KZr$_{3}$N$_{4}$ in #166 | r2SCAN+rVV10 | formation energy from the elements -1.7 eV atom⁻¹
ScTi$_{4}$N$_{4}$ in #13, Cu in dilute solid solution | r²SCAN | E$_{sol}$(Cu) 2.64 eV | enthalpy of dissolution per Cu atom at saturation 2.72 eV | Cu solute misfit volume ΔV 9.8 Å³ | heat of solution at saturation minus that from the element 0.07 eV
ScTi$_{5}$N$_{4}$ in #47 | r²SCAN | shear elastic modulus 135 GPa | modulus of elasticity 330 GPa
MoIn$_{31}$Sn$_{16}$Te$_{16}$ in #3 | r2SCAN+rVV10 | incompressibility 38 GPa
Sr3(AsO4)2 in R-3m, (01-15) surface | r²SCAN | E$_{surf}$ 0.8 J/m2
monoclinic CaFeO$_{3}$ | HSE | max. atomic moment 3.85 μ_B | J$_{s}$ 0.88 T; vs lab value: ordered moment = 3.5 μB (for Fe, the larger of two sites' moments, by neutron diffraction)
Sr$_{2}$CuGaO$_{3}$S in #129 | HSE | calculated smallest direct gap 2.06 eV | calculated E$_{g}$^SOC 2.05 eV; vs lab value: band gap = 2.43 eV (powder, diffuse reflectance)
TiTaFe4Al2 in P4/mmm, (103) surface | r²SCAN | E$_{vac}$ − E$_{F}$ 3.8 eV
Si$_{16}$C$_{15}$O in #6 | r2SCANh | cell volume per atom 10 Å³/atom
CaCu5-type LaNi5 in P6/mmm | r²SCAN | density 8.56 g/cm^3 | signed distance to the hull of all other phases (positive above) -33 meV atom⁻¹ | cohesive energy per atom 4.77 eV atom⁻¹ | Fermi-level density of states 0.70 per eV per atom; vs lab value: density = 8.3 g/cm³
La$_{6}$Zr$_{21}$C$_{26}$ in #225, hydrogen interstitial (H$_{\mathrm{i}}$) | r²SCAN | interstitial hydrogen binding energy 0.28 eV | V(host + one H atom) − V(host) 5.9 Å³ | change in total magnetization of the cell upon insertion of one H atom 0.00 μ_B
α-LiAlO$_{2}$ | HSE | K$_{HSE06}$ 157 GPa | modulus of rigidity from HSE06 113 GPa | HSE06 Young's modulus 273 GPa
GaO in #44 | r²SCAN | incompressibility 77 GPa
Cs$_{4}$Cd$_{6}$S$_{9}$ in #1 | r²SCAN | density 4.35 g/cm^3 | signed distance to the hull of all other phases (positive above) 32 meV atom⁻¹ | cohesive energy per atom 2.87 eV atom⁻¹
Zr$_{5}$Se$_{8}$ in #8 | r2SCAN+rVV10 | formation energy from the elements -1.5 eV atom⁻¹
BiMg$_{16}$Sb$_{7}$N$_{24}$ in #6, (010) surface plane | r²SCAN | E$_{surf}$ 1.4 J/m2
ZnHfZrN$_{3}$ in #160 | r²SCAN | cell volume per atom 12 Å³/atom
TlAg$_{6}$Cu$_{6}$Al$_{11}$S$_{24}$ in #1 | r2SCANh | calculated band gap 1.1 eV
calcite-type ScBO$_{3}$ | r²SCAN | shear elastic modulus 86 GPa | modulus of elasticity 222 GPa
AgIn$_{2}$SbTe$_{2}$ in #119 | HSE06+D3 | formation energy from the elements -0.2 eV atom⁻¹
Sr$_{2}$MnCu$_{2}$N in #65 | r²SCAN | max. atomic moment 3.09 μ_B | J$_{s}$ 0.00 T | abs((N_↑ − N_↓)/(N_↑ + N_↓)) at E$_{F}$ 0.00 % | magnetic energy difference ΔE = E$_{other}$ − E$_{FM}$ (lowest-energy other order) -137 meV per magnetic atom
Co$_{3}$Be$_{2}$Si in #164, (11$\bar{2}$0) surface plane, non-spin-polarized | r²SCAN | E$_{surf}$ 3.0 J/m2
Be4Te3Se in I-42m | HSE | calculated smallest direct gap 2.76 eV
CdP$_{2}$H in #15 | r²SCAN | cell volume per atom 18 Å³/atom